Calculated properties

- SrAg$_{2}$Te$_{2}$ (P$\bar{3}$m1): r2SCAN+rVV10 average volume per atom 28.8 Å³/atom
- CuGa (C2/m): r2SCAN average volume per atom 13.9 Å³/atom
- HfZr$_{2}$As$_{2}$ (P4/mbm): r2SCAN average volume per atom 19.2 Å³/atom
- C$_{6}$H$_{3}$ONCl$_{4}$ (P$\bar{1}$): r2SCAN+rVV10 average volume per atom 14.7 Å³/atom [measured: volume 15.22 Å³/atom (100 K, diffraction)]
- Ir$_{7}$Cu (Fm$\bar{3}$m): r2SCAN average volume per atom 14.0 Å³/atom
- Ti$_{3}$PtN (R$\bar{3}$c): r2SCAN average volume per atom 13.6 Å³/atom
- LaRh2Sn (Pmmn): r2SCAN average volume per atom 21.7 Å³/atom
- Hf$_{3}$Rh$_{5}$ (Cmmm): r2SCAN average volume per atom 16.1 Å³/atom [measured: Hf3Rh5 (Pbam): volume 15.90 Å³/atom (diffraction)]
- PrAg2Si2 (I4/mmm, no. 139): r2SCAN average volume per atom 19.3 Å³/atom [measured: volume 19.15 Å³/atom (diffraction)]
- La2Pd4CuAs3 (P-4m2): r2SCAN average volume per atom 19.2 Å³/atom
- SrPd$_{2}$Zn (R$\bar{3}$m): r2SCAN average volume per atom 21.7 Å³/atom
- Ba$_{2}$Pt$_{3}$AgGe$_{4}$ (P$\bar{4}$m2): r2SCAN average volume per atom 21.3 Å³/atom
- C$_{14}$H$_{28}$CoN$_{2}$O$_{16}$P$_{4}$ (P$\bar{1}$): r2SCAN+rVV10 average volume per atom 9.2 Å³/atom
- Zr$_{3}$Co$_{2}$Au$_{3}$ (P$\bar{6}$2m): r2SCAN average volume per atom 17.3 Å³/atom
- Co$_{4}$Pt$_{5}$ (I4/mmm): r2SCAN average volume per atom 13.6 Å³/atom
- Tl$_{2}$TcF$_{7}$ (C2/c): r2SCAN average volume per atom 16.2 Å³/atom
- K$_{2}$Sn(BO$_{3}$)$_{2}$ (R$\bar{3}$m): r2SCAN average volume per atom 12.5 Å³/atom
- NbPdS2 (P63/mmc): r2SCAN average volume per atom 18.0 Å³/atom
- FrY$_{5}$Te$_{8}$ (C2/m): r2SCAN+rVV10 average volume per atom 36.7 Å³/atom
- Zr$_{7}$Rh$_{2}$Pt$_{2}$ (Imm2): r2SCAN average volume per atom 20.6 Å³/atom
- KGePo$_{3}$ (P$\bar{1}$): r2SCAN+rVV10 average volume per atom 37.6 Å³/atom
- FrAgCu$_{2}$Se$_{2}$ (C2/m): r2SCAN+rVV10 average volume per atom 30.8 Å³/atom
- HoAl3 (R-3m): r2SCAN average volume per atom 19.0 Å³/atom [measured: volume 18.98 Å³/atom (diffraction)]
- NaPuSeS (R3m): r2SCAN average volume per atom 25.4 Å³/atom